ordered LiTa0.5Nb0.5O3 (P4/m) by LDA (VWN) (remark: doubtful) → directionally averaged hole effective mass (harmonic mean) 1.928 m₀
ordered Sn0.5Ge0.5Se0.25Te0.75 (Cm), uniaxially strained by +1.6% along [001], zero transverse strain by AM05 (remark: doubtful) → directionally averaged hole effective mass (harmonic mean) 0.319 m₀
3R-molybdenum disulphide (R3m), uniaxially strained by +2.4% along [11-20], zero transverse strain by r²SCAN+rVV10 → directionally averaged hole effective mass (harmonic mean) 0.697 m₀, E_strain 6.948 meV per atom, uniaxial normal stress (compression negative) 5.128 GPa [experiment: unstrained MoS2 (2H, P63/mmc): hole mass = 0.8 m_e (in the basal plane, 20 K, ARPES)]
KCaLuH6 (P-6m2) by r2SCAN meta-GGA → directionally averaged hole effective mass (harmonic mean) 0.809 m₀
ordered GeS0.5Se0.5 (P21/c) by rev-vdW-DF2 → directionally averaged hole effective mass (harmonic mean) 0.565 m₀, energy relative to the ordered Pmn21 structure -1.114 meV per atom
BaPbHf2O6 (P4/mmm), +5.4% shear strain between [100] and [001] by GGA-PBEsol (remark: doubtful) → directionally averaged hole effective mass (harmonic mean) 1.478 m₀
Na3WN3 (Cc) by GGA-PBEsol (remark: doubtful) → directionally averaged hole effective mass (harmonic mean) 3.083 m₀
ordered Mg0.4Zn0.6O (Imm2), uniaxially strained by +2% along [100], zero transverse strain by GGA-PBEsol → directionally averaged hole effective mass (harmonic mean) 1.257 m₀, E_strain 2.873 meV per atom, uniaxial normal stress (compression negative) 4.152 GPa
Ta3NbO10 (Pm), +1.2% biaxial strain in the (001) plane by r2SCAN meta-GGA → directionally averaged hole effective mass (harmonic mean) 5.241 m₀
ZrSn3Se8 (P-3m1), (0001) in-plane biaxial strain of -0.75% by rVV10 (remark: doubtful: the gap is so narrow that the bands may be inverted) → directionally averaged hole effective mass (harmonic mean) 0.508 m₀
PbTiO2S (P4mm), external pressure of 5 GPa by r2SCAN meta-GGA → directionally averaged hole effective mass (harmonic mean) 0.423 m₀
ordered AlP0.75As0.25 (I-42m), (001) in-plane biaxial strain of +1%, no out-of-plane cell relaxation by GGA-PBEsol → directionally averaged hole effective mass (harmonic mean) 0.344 m₀, E_strain 2.300 meV per atom, direction-averaged in-plane stress σip (positive for tension) 1.785 GPa